Calculations on Y3Sc2InN6 [P3m1] (+0.5% biaxial strain in the (0001) plane) with PBE yield an a of 3.387 Å, a length of lattice vector c of 16.28 Å, a density of 5.705 g/cm³, a mean nearest-neighbor separation of 2.362 Å, a minimum distance from Y to its nearest neighbors of 2.393 Å and a first-shell Y bond distance (max.) of 2.436 Å.
Calculations on CdZn5S6 [P3m1] (at 0.5 GPa) with GLLB-SC yield an electron effective mass m* of 0.21 m0.
With PBEsol, we obtain for Sr2FeVO6 [P4/mmm] (at 4 GPa) a ΔV/V of -2.144 %.
With SevenNet-l3i5+D3(BJ) (machine-learned potential), we obtain for AlIn$_6$As$_4$Sb$_3$ [Imm2] (+1% (001) biaxial strain, out-of-plane dimension fixed) an energy difference ΔE with respect to the unstrained lattice of 2.032 meV/atom and a ⟨σ$_∥$⟩ (tension positive) of 1.043 GPa.
Calculations on NbTiSr$_2$O$_6$ [P4/mmm] ((001) plane strained biaxially by +1.5%) with PBE yield an out-of-plane strain ε$_⊥$ for the (001) orientation of -0.797 %.
With PET-OMat-S (machine-learned potential), we obtain for Co$_2$PCl [P3m1] a single-crystal elastic constant C44 of 5.45 GPa and a ν$_H$ of 0.407.
With PET-OMat-S (machine-learned potential), we obtain for Ni$_3$PtGeSi [P3m1] a lowest optical phonon frequency at Γ (imaginary shown as negative) of 81.82 cm-1.
When InN (P63mc) at ambient pressure is measured, the volume is 15.39 Å³/atom (diffraction). With GFN1-xTB (tight binding), we obtain for rock-salt indium nitride (at a pressure of 3 GPa) a volume per atom of 14 Å^3/atom.
Calculations on Fe$_2$Mn$_2$EuGe$_2$ [Pmn2$_1$] with PBE+U yield a max. atomic spin moment m$_s$ of 6.680 Bohr magnetons.
Calculations on hcp copper ((11$\bar{2}$0) plane strained biaxially by +2.4%) with GFN1-xTB (tight binding) yield an energy difference ΔE with respect to the unstrained lattice of 4.251 meV/atom and a ⟨σ$_∥$⟩ (tension positive) of 2.005 GPa.
With PBE, we obtain for SiAs$_2$O$_7$ [P6$_3$/m] a volume per atom of 13 Å^3/atom.
In experiments on ZnO (P63mc), the volume is 11.90 Å³/atom (298 K, diffraction). With MACE-MPA-0 (machine-learned potential), we obtain for ZnO (zinc oxide) a volume per atom of 12 Å^3/atom.
With PBEsol, we obtain for Li2VNbO6 [R3] a density of 4.247 g/cm³, a mean nearest-neighbor separation of 1.842 Å, an a of 5.039 Å, a length of lattice vector c of 13.53 Å and an avg. NN distance at the V site (6 neighbors) of 1.905 Å.
With r2SCAN, we obtain for GaIn$_3$SbAs$_3$ [Pmm2] ((001) plane strained biaxially by -1%) an energy difference ΔE with respect to the unstrained lattice of 1.548 meV/atom and a ⟨σ$_∥$⟩ (tension positive) of -0.849 GPa.
With PBEsol, we obtain for Y2ScInN4 [P2/m] (-1.5% biaxial strain in the (010) plane, other dimensions held) (remark: doubtful) an average high-frequency dielectric constant of 10.38 and an orientationally averaged refractive index in the long-wavelength limit of 3.221.
Experimentally, ZnS (P63mc) has a band gap of 3.84 eV (6H). Calculations on 6H-ZnS [P63mc] with r2SCAN0 yield a theoretical direct band gap of 4.306 eV.